DFT results

1. BaLu2Sn2Se in Pmmn: r²SCAN+rVV10 total magnetic moment per atom 0.0 Bohr magnetons per atom
2. TaScO<sub>4</sub> in Cmmm, orthorhombic: r2SCAN total magnetic moment per atom 0.0 Bohr magnetons per atom
3. Re<sub>5</sub>WSc<sub>3</sub> in P6<sub>3</sub>/mcm, hexagonal: r2SCAN total magnetic moment per atom 0.0 Bohr magnetons per atom
4. Ta<sub>3</sub>YN<sub>6</sub> in P2<sub>1</sub>/m, monoclinic: r2SCAN total magnetic moment per atom 0.0 Bohr magnetons per atom
5. TaS<sub>2</sub> in P6<sub>3</sub>mc, hexagonal: r²SCAN+rVV10 total magnetic moment per atom 0.0 Bohr magnetons per atom
6. Sc<sub>2</sub>CaO<sub>4</sub> in Fd-3m, cubic: r2SCAN total magnetic moment per atom 0.0 Bohr magnetons per atom
7. ZrHS in P4/nmm, tetragonal: r2SCAN total magnetic moment per atom 0.0 Bohr magnetons per atom
8. ordered Ga<sub>0.75</sub>Al<sub>1.25</sub>O<sub>3</sub> in Imma, orthorhombic: HSE06 total magnetic moment per atom 0.0 Bohr magnetons per atom
9. Ti<sub>3</sub>Pb<sub>2</sub>O<sub>8</sub> in C2/m, monoclinic: r2SCAN total magnetic moment per atom 0.0 Bohr magnetons per atom
10. RuBaO<sub>3</sub> in R-3m, rhombohedral: r2SCAN total magnetic moment per atom 0.0 Bohr magnetons per atom; vs experiment: RuBaO3 (3C cubic perovskite, Pm-3m): saturation moment per atom 0.16 μB
11. GdAsO4 in I41/amd: r2SCAN total magnetic moment per atom 0.0 Bohr magnetons per atom
12. Na6BaTi8O20 in R-3: r²SCAN+U total magnetic moment per atom 0.0 Bohr magnetons per atom
13. Zn<sub>2</sub>Ca<sub>4</sub>As<sub>2</sub>Te<sub>3</sub> in P-3m1, trigonal: r²SCAN+rVV10 total magnetic moment per atom 0.0 Bohr magnetons per atom
14. Pt<sub>4</sub>Co<sub>5</sub>Mn in C2, monoclinic: r2SCAN total magnetic moment per atom 1.5 Bohr magnetons per atom
15. ordered Sb<sub>2</sub>Se<sub>2.625</sub>S<sub>0.375</sub> in P-1, triclinic: r²SCAN+rVV10 total magnetic moment per atom 0.0 Bohr magnetons per atom
16. triclinic Al<sub>11</sub>Mn<sub>4</sub>: r2SCAN total magnetic moment per atom 0.1 Bohr magnetons per atom
17. Zr<sub>9</sub>N<sub>11</sub> in P2/m, monoclinic: r2SCAN total magnetic moment per atom 0.0 Bohr magnetons per atom
18. PbPd<sub>2</sub>Ac in Pmma, orthorhombic: r2SCAN total magnetic moment per atom 0.0 Bohr magnetons per atom
19. MgCu<sub>3</sub>LiSi<sub>2</sub>S<sub>7</sub> in Cc, monoclinic: r2SCAN total magnetic moment per atom 0.0 Bohr magnetons per atom
20. Sn<sub>4</sub>Ba<sub>4</sub>Cs in Pmmn, orthorhombic: r²SCAN+rVV10 (remark: the magnetic order is undecided) total magnetic moment per atom 0.1 Bohr magnetons per atom
21. Nb<sub>3</sub>Se<sub>2</sub> in I4/mmm, tetragonal: rev-vdW-DF2 total magnetic moment per atom 0.0 Bohr magnetons per atom
22. VAuO<sub>4</sub> in C2/c, monoclinic: HSE06 total magnetic moment per atom 0.0 Bohr magnetons per atom
23. TaW3 in Fm-3m: r2SCAN total magnetic moment per atom 0.0 Bohr magnetons per atom
24. Sn<sub>3</sub>NiY<sub>3</sub> in C2/m, monoclinic: r2SCAN total magnetic moment per atom 0.0 Bohr magnetons per atom
25. Be<sub>3</sub>Pd<sub>4</sub>P in P4/mmm, tetragonal: r2SCAN total magnetic moment per atom 0.0 Bohr magnetons per atom
26. Al<sub>2</sub>MnCoO<sub>6</sub> in R3, rhombohedral: r²SCAN+U total magnetic moment per atom 0.0 Bohr magnetons per atom
27. Sc<sub>16</sub>CsN<sub>16</sub> in Cmmm, orthorhombic: r2SCAN total magnetic moment per atom 0.0 Bohr magnetons per atom
28. Sc<sub>11</sub>Bi<sub>12</sub>LaO<sub>36</sub> in P1, triclinic: r2SCAN total magnetic moment per atom 0.0 Bohr magnetons per atom
29. half-Heusler CoTiSb: r²SCAN+rVV10 total magnetic moment per atom 0.0 Bohr magnetons per atom
30. Zn4Be3H4Te5 in C2: r²SCAN+rVV10 total magnetic moment per atom 0.0 Bohr magnetons per atom
31. Ac3MgIr in Cmcm: PBEsol total magnetic moment per atom 0.0 Bohr magnetons per atom
32. Li4TiO4 in Cmcm: r²SCAN+rVV10 total magnetic moment per atom 0.0 Bohr magnetons per atom